Computed values

Measurements on undoped Si (diamond cubic, Fd-3m) find a band gap of 1.1 eV.
Q: What does GW (G0W0@PBE) give for a neutral He interstitial in Si (P21/m) (36-atom cell)?
A: The theoretical widest gap near the Fermi level is 1.239 eV and the theoretical gap between filled and empty levels is 1.239 eV.

Task: estimate the r2SCAN+D3(BJ) result for ZrSnS4 (C2/c).
Answer: hole mass (harmonic mean over directions) 0.794 m_e

Q: What does DFT (PBEsol) give for Zn substituting for Au (4-fold site) in KAuH3 (I4/mmm) (1 in 8)?
A: The lattice constant a is 5.668 Å, the lattice constant c is 8.170 Å and the change in volume per atom is -1.382 %.

Task: estimate the HSE06 hybrid DFT result for a (001) thin film of Au2 Ca4 Sr1 (thickness t ≈ 8 Å (ordered-cell indices), Mg substitution at the outermost Ca sites).
Answer: work function 2.77 eV

Task: estimate the r2SCAN meta-GGA result for the (001) surface of NbNiSi (Pnma) (14.0 Å film).
Answer: work function 4.12 eV

Q: What does r2SCANh give for stannite Ag2CdGeSe4 (I-42m)?
A: The theoretical widest gap near the Fermi level is 0.924 eV and the theoretical gap between filled and empty levels is 0.924 eV.

Task: estimate the PBEsol+D3(BJ) result for a neutral Cu interstitial in Cd2SeTe (Pm) (24-atom cell, from the pure elements) (remark: doubtful: it includes the strain energy of another functional's geometry).
Answer: formation energy 1.58 eV

Task: estimate the vdW-DF2 result for substitutional Cd on the Ca site in Ba2 Bi1 Ca1 O6 (#148) (1 out of 4).
Answer: density of states within about 0.4 eV of the Fermi level 0.896 states/eV per atom

Q: What does mBEEF give for Ni substituting for Sn in D019 Ti3Sn (P63/mmc) (1 in 6)?
A: The density of states within about 0.4 eV of the Fermi level is 1.140 states/eV per atom.

Task: estimate the DFT (PBEsol) result for Ir1 Nb1 (#123).
Answer: density of states within about 0.4 eV of the Fermi level 0.816 states/eV per atom

Q: What does DFT-LDA give for a neutral Co vacancy (4-fold site) in Ti4Co7Ge6 (Im-3m) (34-atom cell) (remark: doubtful: the average over energy may be far from the value at the Fermi level itself, and can even change the other way)?
A: The density of states within about 0.4 eV of the Fermi level is 0.711 states/eV per atom.

Task: estimate the OFR2 result for Te1 Ti3 (#1).
Answer: density of states within about 0.4 eV of the Fermi level 0.878 states/eV per atom

Q: What does HISS give for a neutral vacancy on the Al sublattice in Al4 Sr1 Y1 (#216) (cell size N_atoms = 24)?
A: The density of states within about 0.4 eV of the Fermi level is 0.430 states/eV per atom.

Q: What does PET-OMat-S (machine-learned potential) give for a neutral In-on-Mg antisite defect (next to 12 Mg) in In1 Mg7 (#12) (In-rich environment, 32 atoms per supercell)?
A: The formation energy is -0.34 eV.

Task: estimate the rVV10 result for Sn2Se3Te (Pm) (remark: doubtful: it relaxed to a cell whose proportions differ from the given one's by over 8%).
Answer: density of states within about 0.2 eV of the Fermi level 0.289 states/eV per atom, shear modulus (Hill average) 11.93 GPa, Young's modulus (Hill average) 31.88 GPa and Poisson's ratio (Hill average) 0.337

Task: estimate the MACE-MPA-0 (machine-learned potential) result for N4 Si2 Sn1 (#11).
Answer: volume 12.6 Å³/atom

Task: estimate the r2SCAN+SOC result for the L12 PdCu3 (311) surface (4.4-Å-thick slab) (remark: doubtful: it includes the strain energy of another functional's geometry).
Answer: surface energy 1.82 J/m2

Q: What does r2SCAN meta-GGA give for F3 Na3 O3 W1 (#146)?
A: The theoretical widest gap near the Fermi level is 4.944 eV and the theoretical gap between filled and empty levels is 4.944 eV.

Q: What does r2SCAN meta-GGA give for a neutral vacancy on the Al sublattice (next to 8 Al and 4 Ga) in Al7 Ga5 (#12) (cell size N_atoms = 36)?
A: The mean outward shift of the defect site's first shell of neighbours is -0.207 Å and the largest shift of a host atom is 2.502 Å.

Q: What does PET-MAD-S 1.6 (machine-learned potential) give for Ag1 Au1 Cl6 Fr2 (#139)?
A: The bulk modulus is 29 GPa.

Task: estimate the DFT (PBEsol) result for neutral interstitial Bi in Bi3 Sb1 Sn3 (#2) (28-site supercell, all Δμ = 0 relative to the elemental phases).
Answer: formation energy 1.13 eV

Q: What does DFT (PBEsol) give for a (001) thin film of Ni3 Rh2 (~13 Å thick ({110} of the parent cubic lattice), outermost Ni replaced by Pt) (remark: doubtful)?
A: The net magnetic moment is 0.30 μB/atom.

Q: What does HSE06 hybrid DFT give for a neutral vacancy on the In sublattice (6-fold site) in Cd1 In4 O8 Zn1 (#160) (cell size N_atoms = 28) (remark: doubtful)?
A: The theoretical widest gap near the Fermi level is 0.298 eV.

Q: What does BEEF-vdW give for substitutional Zn on the Pd site in Pd1 Sn5 (#69) (1 out of 4)?
A: The density of states within about 0.4 eV of the Fermi level is 0.447 states/eV per atom.